DFT results

compound & symmetry & system & theory & result & observed \\
\hline
Cu₂ZnSnS₃Se & P1, no. 1 & +2% uniaxial strain along [010], other dimensions held & evGW@r2SCAN & computed direct band gap 0.533 eV & - \\
Al2AsSb & P-4m2 & on the lattice of Ga2AsSb & SCAN & computed direct band gap 0.967 eV & - \\
SrHfO₃ & Cmcm, no. 63 & -1.5% biaxial strain in the (001) plane & DD-r2SCANH+SOC & computed direct band gap 5.932 eV & SrHfO3 (Pnma): band gap = 6.1 eV (film, spectroscopic ellipsometry) \\
Zn₂SSe & P4̄m2, no. 115 & +2.4% biaxial strain in the (001) plane & DFT-LDA & computed direct band gap 1.503 eV & - \\
MgSeO₄ & I4̄, no. 82 & - & AM05 & computed direct band gap 4.454 eV & - \\
InMgF₃ & Pm3̄m, no. 221 & - & GW (G0W0@r2SCAN) & computed direct band gap 5.374 eV & - \\
Cs₂Mg₂SbBi & P4mm, no. 99 & - & DFT-LDA & computed direct band gap 0.743 eV & - \\
GaAs & P4₂/mnm, no. 136 & +3.6% biaxial strain in the (001) plane & hybrid DFT (HSE06) & computed direct band gap 0.756 eV; elastic strain energy 25.00 meV/atom; avg. in-plane stress (+ = tension) 4.415 GPa & unstrained GaAs (zincblende, F-43m): band gap = 1.42 eV (300 K, spectroscopic ellipsometry) \\
Mg₂Sb₂S₄BrCl & Cm, no. 8 & - & B3LYP+SOC & computed direct band gap 2.964 eV & - \\
SnGeSi₆ & P4̄2m, no. 111 & - & hybrid DFT (HSE06) & computed direct band gap 0.698 eV & - \\
As4Se3Te3 & Cm & -3% biaxial strain in the (100) plane & r2SCAN+D3(BJ) & computed direct band gap 0.614 eV & - \\
ZnTl₂SiSe₄ & I4̄2m, no. 121 & - & DD-RSH-CAM+SOC & computed direct band gap 1.101 eV & - \\
ScHBr₂ & P6₃/mmc, no. 194 & on the lattice of LuHBr2 & HSE06+D3(BJ) & computed direct band gap 3.555 eV & - \\
Al4AsSb3 & P3m1 & -1.5% uniaxial strain along [0001] & mBJ & computed direct band gap 0.888 eV & - \\
alpha-V₂O₅ & Pmmn, no. 59 & +1% biaxial strain in the (001) plane, other dimensions held & DFT (PBEsol) & computed direct band gap 2.070 eV & unstrained V2O5 (Pmmn): smallest direct gap = 2.3 eV (powder, diffuse reflectance) \\
Al4NPAs2 & P-4m2 & on the lattice of Ga4NPAs2 & hybrid DFT (HSE06) & computed direct band gap 1.374 eV & - \\